With PBE+U, we obtain for CrCsAs₂O₇ (space group P-1) a lattice constant a of 6.566 Å, a lattice constant b of 6.659 Å and a lattice constant c of 8.634 Å.
Calculations on Mo₂WAl (space group P2/m) (-1.6% biaxial strain in the (100) plane) with EAM (force field) yield an energy relative to the unstrained cell of 8.926 meV/atom and a mean in-plane stress, positive in tension of -5.512 GPa.
Calculations on TiZr₂HfO₈ (space group I-42m) (+1.5% uniaxial strain along [100]) with mBJ yield a hole mass (harmonic mean over directions) of 1.971 m_e.
With PBEsol, we obtain for ordered InCl₀.₅Br₀.₅ (space group Amm2) (on the lattice of Li2ClBr) a density of states within about 0.2 eV of the Fermi level of 0.272 states/eV per atom and a mean Fermi velocity of 4.306 10⁵ m/s.
With optB88-vdW, we obtain for Ga₂BiLaO₆ (space group I-42m) a computed band gap of 2.50 eV.
Calculations on NbCrN2 (space group P4/mmm) (+3% uniaxial strain along [100]) with PBEsol yield a volume of 9.8 Å³/atom.
Calculations on Na₂BaS₂ (space group P-3m1) with PBE+D3(BJ) yield a formation energy of -1.62 eV/atom.
Calculations on beta-Si3N4 (space group P63/m) (started as P63) with SevenNet-0 (machine-learned potential) yield a volume of 10.6 Å³/atom. In the lab, it shows a volume of 10.40 Å³/atom (295 K, diffraction).